NbHfLaKO₆ (space group F-43m), at a pressure of 2.5 GPa; MACE-MPA-0 (machine-learned potential); volume 13 Å³ per atom
Ni₄SiGe₃ (space group Pm); PBEsol; volume 13 Å³ per atom
Mn₃Ge (space group Pm-3m); PET-OMat-S (machine-learned potential); volume 12 Å³ per atom
Ga₄PAs₂Sb (space group Amm2); SevenNet-l3i5+D3(BJ) (machine-learned potential); volume 23 Å³ per atom
Zn₃CdS₃Se (space group Pm), (001) in-plane biaxial strain of +1%; Stillinger-Weber (force field); volume 22 Å³ per atom
In₄Se₃S (space group Cm), (100) in-plane biaxial strain of +3%; PBE+D3(BJ); volume 30 Å³ per atom
Sc2O3 (space group R-3c), at 10 GPa; PBE; volume 11 Å³ per atom [experimental value: Sc2O3 (Ia-3) at ambient pressure: volume 11.92 Å³/atom (diffraction)]
BiHfBaNaO₆ (space group F-43m); r²SCAN; volume 14 Å³ per atom
Cd₃F₂Br₄ (space group I4/mmm), (001) in-plane biaxial strain of +0.8%; SevenNet-0 (machine-learned potential); volume 32 Å³ per atom
Si₃GePd₂ (space group F222); PBE; volume 16 Å³ per atom
Hf₂CaBaO₆ (space group P4/mmm); PBE; volume 14 Å³ per atom
VBiSe₄ (space group P2₁/m), starting from the P21/m structure; LDA; volume 28 Å³ per atom
cubic WO₃, (110) in-plane biaxial strain of +2%; PBEsol; volume 14 Å³ per atom [experimental value: unstrained WO3 (P21/c): volume 13.24 Å³/atom (diffraction)]
Pb₃C₂Ge (space group P3m1), at a pressure of 1 GPa; PET-OMAD-S (machine-learned potential); volume 22 Å³ per atom
MoSeTe (space group P-6m2), (0001) in-plane biaxial strain of +1.2%; rev-vdW-DF2; volume 23 Å³ per atom
Sn₅SSeTe₃ (space group I4mm); PBE; volume 31 Å³ per atom
Ba3Pb2SnO9 (space group Cmmm), at 10 GPa; LDA; volume 14 Å³ per atom
LiTaO3 (space group Cmcm), -2% biaxial strain in the (100) plane; PBEsol; volume 14 Å³ per atom [experimental value: unstrained LiTaO3 (R3c): volume 10.57 Å³/atom (293 K, diffraction)]
PbCdSSe (space group R3m), (11-20) in-plane biaxial strain of +1.5%; PET-OMAD-S (machine-learned potential); volume 24 Å³ per atom
NiCo₂FeB₄ (space group Amm2), under uniaxial strain of +1.2% in the [001] direction; PET-OMat-S (machine-learned potential); volume 8 Å³ per atom
NiRu₂ (space group P4/nmm), (100) in-plane biaxial strain of +2%; PBEsol; volume 13 Å³ per atom
SnSi₅C₂ (space group Cm); RPBE; volume 17 Å³ per atom
InAl₇N₄P₄ (space group Cm), (010) in-plane biaxial strain of +1%; LDA; volume 15 Å³ per atom
GeSi7 (space group R3m), +2% biaxial strain in the (0001) plane; GFN1-xTB (tight binding); volume 23 Å³ per atom
Ir₃CoTi₄Sb₄ (space group P-43m); LDA; volume 18 Å³ per atom
Zn₂MgS₂Se (space group P3m1), (0001) in-plane biaxial strain of -1.5%; PBE; volume 22 Å³ per atom
TiHfN₂ (space group P4/mmm); PET-OMAD-S (machine-learned potential); volume 10 Å³ per atom
Zn₃Hf (space group Pm-3m); PBEsol; volume 16 Å³ per atom
Sn₂Co₃Ag₃ (space group R-3m); PET-OMat-S (machine-learned potential); volume 16 Å³ per atom
InPdK (space group F-43m), at a pressure of 1.5 GPa; LDA; volume 25 Å³ per atom
gamma-CuTi (space group P4/nmm), at a pressure of 6 GPa; PET-OMAD-S (machine-learned potential); volume 13 Å³ per atom [experimental value: CuTi (P4/nmm) at ambient pressure: volume 14.22 Å³/atom (diffraction)]
SnGeSi₁₄ (space group P-42m), under uniaxial strain of +4.5% in the [001] direction; PET-OMAD-S (machine-learned potential); volume 21 Å³ per atom